Simulation summary

CrH₃ (space group R-3c)
functional: DFT-HSE06
calculated band gap: 2.8 eV

Lu₃Sc₅Ni₈ (space group Pm-3m)
functional: DFT-r2SCAN
calculated band gap: 0.0 eV

Mg₄MnBi₂Te₂ (space group P3m1)
functional: DFT-HSE06
calculated band gap: 1.0 eV

CsBi₂VO₆ (space group P2₁/m)
functional: G0W0 with spin-orbit coupling
calculated band gap: 4.2 eV

Y₃CuAs₂O₂ (space group R3m)
functional: r²SCAN+rVV10
calculated band gap: 0.1 eV

Na₅Y₃Bi₂O₁₀ (space group C2/m)
functional: r²SCAN+rVV10
calculated band gap: 2.7 eV

YCu5O4 (space group P2/c)
functional: DFT-r2SCAN
calculated band gap: 1.0 eV

ZrNbMn4 (space group F-43m)
functional: DFT-PBEsol
calculated band gap: 0.0 eV

NiCu₆Sn (space group P2₁/m)
functional: DFT-r2SCAN
calculated band gap: 0.0 eV

Ba₅GeN₂ (space group P2₁/m)
functional: r²SCAN+rVV10
calculated band gap: 0.0 eV

LiAlH₄ (space group P2₁/c)
functional: r²SCANh
calculated band gap: 4.8 eV

BaFe₂O₄ (space group P6₃22)
functional: DFT-HSE06
calculated band gap: 4.6 eV

GdFe₃B₂ (space group P6/mmm)
functional: DFT-r2SCAN
calculated band gap: 0.0 eV

Fe₂BeSi (space group I4/mmm)
functional: DFT-r2SCAN
calculated band gap: 0.0 eV

CuZnAuS₂ (space group R3m)
functional: DFT-r2SCAN
calculated band gap: 0.0 eV

La4CuO7 (space group C2/m)
functional: DFT-HSE06
calculated band gap: 3.3 eV

SbI (space group P2₁/m), spin-restricted
functional: r²SCAN+rVV10
calculated band gap: 0.0 eV

Ga₂TaO₅ (space group Pna2₁)
functional: DFT-r2SCAN
calculated band gap: 3.2 eV

Pb11Mg18O40 (space group C2/m)
functional: DFT-HSE06
calculated band gap: 1.9 eV

Cd5Te4Se (space group P3m1)
functional: G0W0 with spin-orbit coupling
calculated band gap: 1.1 eV
measured: Cd5Te4Se (alloy, F-43m): band gap = 1.43 eV (photoluminescence)

ScZn2Ga (space group P3)
functional: DFT-r2SCAN
calculated band gap: 0.0 eV

Ti₃Nb₂Mn₆Sn (space group P-3m1)
functional: DFT-r2SCAN
calculated band gap: 0.0 eV

K2O (space group P63/mmc)
functional: DFT-HSE06
calculated band gap: 3.7 eV

MgSc₂TaS₆ (space group Imma)
functional: r²SCAN+rVV10
calculated band gap: 0.2 eV